Computed values

Li6Mg2SnSe6 (R-3, #148)
functional: r2SCAN
computed smallest direct band-gap energy E_g,dir: 2.78 eV

CuAlSi2N4 (Pc, #7)
functional: HSE06
computed smallest direct band-gap energy E_g,dir: 4.00 eV

elpasolite-type K2LiFeF6 (Fm-3m, #225)
functional: r2SCAN
computed smallest direct band-gap energy E_g,dir: 2.66 eV

Zn3H2Cl4 (Fdd2, #43)
functional: HSE06
computed smallest direct band-gap energy E_g,dir: 5.83 eV
ρ: 2.63 g/cm^3
ΔE vs. competing phases: 32 meV per atom

pyrochlore dysprosium titanate
functional: HSE06
remark: 4f levels left out
computed smallest direct band-gap energy E_g,dir: 4.51 eV

P2Te2S (R-3m, #166)
functional: HSE06+D3
computed smallest direct band-gap energy E_g,dir: 0.96 eV
computed fundamental gap including spin–orbit effects: 0.50 eV
ρ: 5.43 g/cm^3
ΔE vs. competing phases: 195 meV per atom

CsSn2I5 (C2/m, #12)
functional: HSE06
computed smallest direct band-gap energy E_g,dir: 1.31 eV
computed fundamental gap including spin–orbit effects: 1.14 eV

Cu3HgZn2GaSiTe8 (P-4, #81)
functional: HSE06
computed smallest direct band-gap energy E_g,dir: 1.16 eV
ρ: 6.01 g/cm^3
ΔE vs. competing phases: 10 meV per atom

ordered W0.25Mo0.75Se0.5S1.5 (R3m, #160)
functional: HSE06+D3
computed smallest direct band-gap energy E_g,dir: 1.23 eV
computed fundamental gap including spin–orbit effects: 0.97 eV
ρ: 6.62 g/cm^3
ΔE vs. competing phases: 27 meV per atom

ordered PtSn0.5Si0.5Se (R3, #146)
functional: HSE06
computed smallest direct band-gap energy E_g,dir: 1.42 eV

CaMgSn2Te4 (P4mm, #99)
functional: HSE06
computed smallest direct band-gap energy E_g,dir: 0.80 eV

SiPF7 (P2_13, #198)
functional: HSE06
computed smallest direct band-gap energy E_g,dir: 7.69 eV

Y4Si3H4Br4F10 (C2/m, #12)
functional: HSE06
computed smallest direct band-gap energy E_g,dir: 3.19 eV
computed fundamental gap including spin–orbit effects: 3.05 eV

MnIr2Se4 (C2/m, #12)
functional: HSE06
computed smallest direct band-gap energy E_g,dir: 1.16 eV

(NO)(BF4) (nitrosonium tetrafluoroborate) (Pnma, #62)
functional: HSE06+D3
computed smallest direct band-gap energy E_g,dir: 4.85 eV
ρ: 2.24 g/cm^3
ΔE vs. competing phases: -71 meV per atom
measured: density 2.185 g/cm³ (orthorhombic)

GaAlSe2Br2 (Pm)
functional: HSE06
computed smallest direct band-gap energy E_g,dir: 3.55 eV

TlPb6BiNiSi6O21 (R3c, #161)
functional: HSE06
computed smallest direct band-gap energy E_g,dir: 3.69 eV

BaAu2SnS4 (I222)
functional: HSE06
computed smallest direct band-gap energy E_g,dir: 1.85 eV

ordered Ga0.2Al0.8N (R3m, #160)
functional: HSE06
computed smallest direct band-gap energy E_g,dir: 4.53 eV
computed fundamental gap including spin–orbit effects: 4.11 eV

KZnH3 (Pnma)
functional: HSE06
computed smallest direct band-gap energy E_g,dir: 4.71 eV

Ni3CoO4 (Pm-3m, #221)
functional: r²SCAN+U
computed smallest direct band-gap energy E_g,dir: 3.00 eV

MgZnGeO4 (P4_122, #91)
functional: HSE06
computed smallest direct band-gap energy E_g,dir: 4.85 eV
computed fundamental gap including spin–orbit effects: 4.73 eV
ρ: 5.23 g/cm^3
ΔE vs. competing phases: -6 meV per atom

Li4YZnP3 (R3m, #160)
functional: r²SCAN+rVV10
computed smallest direct band-gap energy E_g,dir: 1.56 eV

Lu2Si2O7 (lutetium pyrosilicate) (C2/m, #12)
functional: HSE06
computed smallest direct band-gap energy E_g,dir: 6.54 eV
measured: optical gap 7.15 eV (10 K, exciton peak in synchrotron VUV luminescence excitation)